compound & space group & system & functional & remark & highest zone-center phonon [cm⁻¹] & lab value \\
\hline
ordered Cs₀.₅Li₁.₅O & P3̄m1 & - & SevenNet-l3i5 (machine-learned potential) & without LO-TO splitting & 897 & - \\
Ti₂ZrTaSi₄ & Pm & - & PET-OMat-S (machine-learned potential) & without LO-TO splitting & 432 & - \\
nickel monosilicide (NiSi) & Pmmn & -2.25% uniaxial strain along [100] & GGA-PBEsol & without LO-TO splitting & 412 & NiSi (Pnma): highest zone-centre phonon = 398 cm⁻¹ (film, Raman scattering at room temperature) \\
AgBiNb₄O₁₂ & P1̄ & - & SevenNet-0 (machine-learned potential) & without LO-TO splitting & 914 & - \\
PbFe2SnO6 & P4/mmm & - & PET-OMat-S (machine-learned potential) & without LO-TO splitting & 567 & - \\
V₂CSi & R3̄m & - & PET-OMat-S (machine-learned potential) & without LO-TO splitting & 702 & - \\
CuAu-I Ga₀.₅Al₀.₅As & - & - & PET-OMat-S (machine-learned potential) & without LO-TO splitting & 358 & - \\
cubic cesium iodide & - & - & r²SCAN & without LO-TO splitting & 58 & highest zone-centre phonon = 63.71 cm⁻¹ (measured phonon dispersion) \\
YScN₂ & P4/mmm & - & RPBE & without LO-TO splitting & 509 & - \\
CeCrAsS & P4/nmm & - & PET-OMat-S (machine-learned potential) & without LO-TO splitting & 312 & - \\
delafossite CuAlO2 & R-3m & - & GGA-PBEsol & without LO-TO splitting & 753 & highest zone-centre phonon = 767 cm⁻¹ (delafossite, powder, Raman spectroscopy) \\
Ba₂ScTaO₆ & P4/mmm & - & DFT-LDA & without LO-TO splitting & 763 & - \\
GaAl₂P₃ & P3m1 & on the lattice of InAl2P3 & DFT-LDA & without LO-TO splitting & 408 & - \\
alpha-cristobalite silica & - & at 6 GPa & non-SCC DFTB (tight binding) & without LO-TO splitting & 1112 & SiO2 (P41212) at ambient pressure: highest zone-centre phonon = 1196 cm⁻¹ (powder, infrared spectroscopy) \\
BiYO3 & Pmm2 & - & PBE+D3(BJ) & without LO-TO splitting & 529 & - \\
cesium tin(IV) iodide (Cs₂SnI₆) & Fm3̄m & -0.75% biaxial strain in the (001) plane & PET-MAD-S 1.6 (machine-learned potential) & without LO-TO splitting & 159 & - \\
La₂FeAlO₆ & P4/mmm & - & PET-OMat-S (machine-learned potential) & without LO-TO splitting & 679 & - \\
Al₂NP & P3m1 & - & rev-vdW-DF2 & without LO-TO splitting & 638 & - \\
InGaAlN₃ & Cc & - & PET-OMAD-S (machine-learned potential) & without LO-TO splitting & 686 & - \\
La2ZnSiO6 & P4/mmm & - & GGA-PBEsol & without LO-TO splitting & 891 & - \\
SbBP₂ & P4̄m2 & - & PET-OMat-S (machine-learned potential) & without LO-TO splitting & 714 & - \\
ordered Ge₁.₅Si₁.₅N₄ & R3 & - & PET-OMAD-S (machine-learned potential) & without LO-TO splitting & 894 & - \\
ordered Sc₀.₅In₀.₅N & P4/mmm & -3% uniaxial strain along [110], other dimensions held & GGA-PBEsol & without LO-TO splitting & 519 & - \\
zirconium silicon sulfide (ZrSiS) & P4/nmm & +1% biaxial strain in the (001) plane & revPBE & without LO-TO splitting & 333 & unstrained ZrSiS (tetragonal PbFCl-type, P4/nmm): highest zone-centre phonon = 347 cm⁻¹ (single crystal, 300 K, Raman spectroscopy) \\
ordered Hf₀.₅Zr₀.₅GeO₄ & I4̄ & - & SevenNet-0 (machine-learned potential) & without LO-TO splitting & 725 & - \\
InBN₂ & R3m & - & GGA-PBE & without LO-TO splitting & 1142 & - \\
mixed-valence perovskite CsAuCl₃ & - & +1.6% uniaxial strain along [001] & GGA-PBEsol & without LO-TO splitting & 329 & - \\
rhombohedral bismuth & R3̄m & at 6 GPa & GGA-PBE & without LO-TO splitting & 96 & Bi (rhombohedral, R-3m) at ambient pressure: highest zone-centre phonon = 90 cm⁻¹ (single crystal, 300 K, Raman scattering) \\
ordered Ge₀.₅Si₀.₅C & P4̄m2 & -1.5% biaxial strain in the (001) plane & GGA-PBE & without LO-TO splitting & 786 & - \\
cubic potassium bismuthide & Fm3̄m & +2% uniaxial strain along [110] & SevenNet-l3i5+D3(BJ) (machine-learned potential) & without LO-TO splitting & 116 & - \\
barium indium tantalate (Ba₂InTaO₆) & P4/mmm & - & GGA-PBEsol & without LO-TO splitting & 751 & - \\
anti-Ruddlesden-Popper Sr4Sb2O & I4/mmm & - & GGA-PBEsol & without LO-TO splitting & 302 & - \\